First-principles data

1. Co5Ni [Cmmm], +1.6% uniaxial strain along [100]: r2SCAN meta-GGA volume 10.8 Å³ per atom
2. KAgHgS2 [P1]: DFT-LDA (remark: doubtful: it includes the strain energy of another functional's geometry) energy relative to the C2/m order 6.172 meV/atom
3. TiSi3O8 [P2/m]: PET-OMat-S (machine-learned potential) volume 8.7 Å³ per atom
4. ScSi2 [I4_1/amd]: HSE06 hybrid DFT theoretical band gap 0.00 eV
5. HfZrMoTe6 [P3m1]: r²SCAN-L (remark: doubtful: it includes the strain energy of another functional's geometry) formation energy -0.65 eV per atom
6. Cs2InBiI6 [R-3]: DFT (PBEsol) hole mass (harmonic mean over directions) 0.062 m_e
7. Cd6S2SeTe3 [Cm], -1% biaxial strain in the (001) plane: DFT (PBEsol) (remark: doubtful: the gap is so narrow that the bands may be inverted) electron effective mass 0.05 electron masses
8. SrLiP [P6_3/mmc]: r2SCAN meta-GGA formation energy -1.15 eV per atom
9. Ag2InF5 [Cmcm], -0.5% biaxial strain in the (010) plane: r2SCAN meta-GGA (remark: doubtful) hole mass (harmonic mean over directions) 3.607 m_e
10. AlSiO3 [P-31m], +1% uniaxial strain along [1-100]: TASK hole mass (harmonic mean over directions) 0.886 m_e
11. PdNi3S4 [P-43m]: PET-OMat-S (machine-learned potential) (remark: without LO-TO splitting) highest zone-center phonon 317 cm⁻¹
12. Ga7AlTe3Se5 [P3m1], at 2 GPa: HSE06+D3 volume 25.3 Å³ per atom
13. cyclododecasulfur (S): rev-vdW-DF2 volume 25.2 Å³ per atom; vs measured: volume = 26.05 Å³/atom (diffraction)
14. Hf2TaPtS8 [P3m1]: vdW-DF-C09 volume 19.6 Å³ per atom
15. Ba2MgAs2 [Ibam]: PET-OMAD-S (machine-learned potential) (remark: without LO-TO splitting) highest zone-center phonon 291 cm⁻¹
16. C3Si [Pmma], +3% biaxial strain in the (001) plane: r2SCAN meta-GGA energy relative to the unstrained cell 26.63 meV/atom, mean in-plane stress, positive in tension 16.99 GPa